* Bi2AgNaTe4 [Imma, #74]: r2SCAN with spin-orbit coupling r2SCAN+SOC band gap 0.14 eV
* Co2NaB2 [I4/mmm, #139]: r²SCAN formation energy per atom 0.01 eV atom⁻¹
* Sn2PbCa6 [P-3m1, #164]: r²SCAN atomic volume 36.0 Å^3/atom
* Cs2NaLaI6 [Fm-3m]: r2SCAN+rVV10 atomic volume 47.2 Å^3/atom
* rock salt KF: HSE06 formation energy per atom -2.79 eV atom⁻¹; vs experiment: formation enthalpy -568.7 kJ/mol (298 K, thermochemical table)
* Ta2MgS4 [Pnnm, #58]: HSE06 theoretical electronic band gap 0.54 eV
* Ga4Au3IrGd2 [P-4m2, #115]: r²SCAN theoretical electronic band gap 0.00 eV
* Rb2NiMnBr6 [I4/m]: r2SCAN+U+rVV10 largest atomic magnetic moment 4.48 μB, saturation magnetization 0.12 T, min(E_non-FM) − E_FM -89.5 meV per magnetic atom
* α-TaO5P, temperature: 1200: PET-MAD corrected by r2SCAN, by classical dynamics at 300 K coefficient of linear thermal expansion (CLTE) at 300 K from MD simulations using a DFT-corrected machine-learning potential 2.3 10⁻⁶/K
* RbOCN [Ima2, #46]: r²SCAN formation energy per atom -1.08 eV atom⁻¹
* AgBS2 [I-42d]: HSEsol theoretical electronic band gap 2.80 eV
* RuNiCe [Pnma, #62]: the learned potential PET-OMATPES, at its own relaxed structure and not DFT's MLIP-relaxed volume 17.20 Å^3/atom, MLIP formation energy (MLIP-relaxed structures) -0.215 eV atom⁻¹, energy relative to competing phases from a machine-learning potential at its own optimized geometries 169 meV atom⁻¹
* K3Ho(PO4)2 [P21/m]: r²SCAN mass per unit volume 4.08 g/cc, energy relative to competing phases -42 meV atom⁻¹
* BiSbI2 [C2/m, #12]: r2SCAN+rVV10 magnetic moment 0.00 μB per atom
* HfGa2Se4 [R3m, #160]: r2SCAN+rVV10 formation energy per atom -1.05 eV atom⁻¹
* NaLi2AlF6 [I41/acd]: r2SCAN+rVV10 mass per unit volume 2.81 g/cc, energy relative to competing phases 21 meV atom⁻¹, energy of cohesion 4.81 eV atom⁻¹
* Cr3CsO8 [P-3m1, #164]: HSE06 atomic volume 17.4 Å^3/atom; vs experiment: Cr3CsO8 (Pnma): volume 15.12 Å³/atom (diffraction)
* Ba2TeF2 [I4/mmm, #139], temperature: 300: PET-OMAD, anharmonic (SCPH), static frequency at 300 K, on a structure that the potential relaxed and DFT didn't static frequency of the lowest Γ-point optical phonon at 300 K from SCPH with a machine-learned potential 73 cm-1
* TiSiTe3 [P-1]: r²SCAN magnetic moment 0.00 μB per atom
* perovskite HfCdO3: HSE06 theoretical electronic band gap 4.04 eV
* ThBa2O4 [I4/mmm, #139]: HSE06 theoretical direct gap E_g^dir 4.53 eV
* ReCs2Br6 [Fm-3m, #225]: r²SCAN formation energy per atom -1.28 eV atom⁻¹
* Cu4Lu3Ge4 [Immm, #71]: r²SCAN magnetic moment 0.00 μB per atom
* SbF5 [Cc, #9]: r2SCAN+D4 atomic volume 14.2 Å^3/atom